Formula & Symmetry & System & Theory & Result & experiment \\
\hline
Hf5SnSb2 & I4/mcm & - & SevenNet-l3i5 (machine-learned potential) & mean atomic volume 21.8 Å³/atom & - \\
gamma′-gallium selenide & R$\bar{3}$m & isolated sheet, 1L & rev-vdW-DF2 & computed energy band gap 1.76 eV & GaSe (monolayer, P-6m2): band gap = 3.5 eV (monolayer, film, scanning tunnelling spectroscopy) \\